{"compound": "LiCu3", "space_group": "I4/mmm", "system": "(112) surface", "method": "the study of adsorption in HSE06+D4 (starting from r²SCAN's structures)", "ΔE_S* (HSE06+D4) [eV]": -1.92}
{"compound": "SrLa7Cu4Sn4O24", "space_group": "Pm", "system": "(101) surface", "method": "DFT-r2SCAN", "surface formation energy [J m-2]": 1.17}
{"compound": "La3Ni4P4O2", "space_group": "I4/mmm", "system": "(105) surface, spin-restricted", "method": "DFT-PBEsol", "surface formation energy [J m-2]": 1.07}
{"compound": "Ho5Sb3", "space_group": "P6_3/mcm", "method": "DFT-r2SCAN", "ρ_calc [g/cm3]": 9.22, "N(EF) [per eV per atom]": 0.67}
{"compound": "moganite (SiO2)", "method": "DFT-HSE06", "computed smallest valence-to-conduction band separation at the same k-point [eV]": 7.96, "observed": "SiO2 (P42/mnm): optical gap = 8.75 eV (single crystal, 290 K, optical absorption threshold)"}
{"compound": "Hg2BeTe3", "space_group": "Cc", "method": "r²SCAN+rVV10", "volume per atom [Å³ per atom]": 29.9}
{"compound": "BaMg6Zn2", "space_group": "P4/mmm", "system": "(112) surface", "method": "RPBE", "ΔE_H (RPBE) [eV]": -0.13}
{"compound": "TiTaOs2", "space_group": "Fm-3m", "method": "r²SCAN+rVV10", "computed energy band gap [eV]": 0.00}